Compound; Space group; System; Method; Result; experiment
NaVF3; Pnma; -; r²SCAN+U; "largest altermagnetic band splitting 0.01 eV; avg. altermagnetic splitting ΔE_avg 0.001 eV; energy by which the lowest altermagnetic ordering is favored over its best non-AM competitor 0.2 meV per magnetic atom"; -
α-platinum dioxide; No. 164; -; HSE06; computed bandgap 2.99 eV; PtO2 (P-3m1): band gap 1.3 eV (film, optical)
perovskite CaCrO3; -; double counting: following, kelvin: 600; PBEsol+DMFT at 600 K; magnetic-ion character at the poorer band edge in DMFT, set to 0 if gapless or if a wide band determines the gap 0.0 %; -
Th2AsON; No. 59; -; r²SCAN; "calculated density 9.61 g/cm^3; signed distance to the hull of all other phases (positive above) 14 meV/atom; cohesive energy per atom 7.00 eV/atom"; -
Ca4CoO5; No. 11; -; r²SCAN; "calculated density 3.79 g/cm^3; signed distance to the hull of all other phases (positive above) 54 meV/atom; cohesive energy per atom 5.49 eV/atom"; -
elpasolite Cs2NaLuBr6; Fm-3m; -; a fit to the RPA's screening (on r²SCAN's bands); inverse screening length 1.17 Å⁻¹; -
K4Ca2Sb2Te; No. 139; -; r²SCAN+rVV10; cell volume per atom 40.9 Å³/atom; -
Zr4Al3; No. 191; -; r²SCAN; "calculated density 5.36 g/cm^3; signed distance to the hull of all other phases (positive above) -48 meV/atom; cohesive energy per atom 5.30 eV/atom; total density of states (TDOS) at E_F 0.47 per eV per atom"; density 5.3 g/cm³ (given as specific gravity)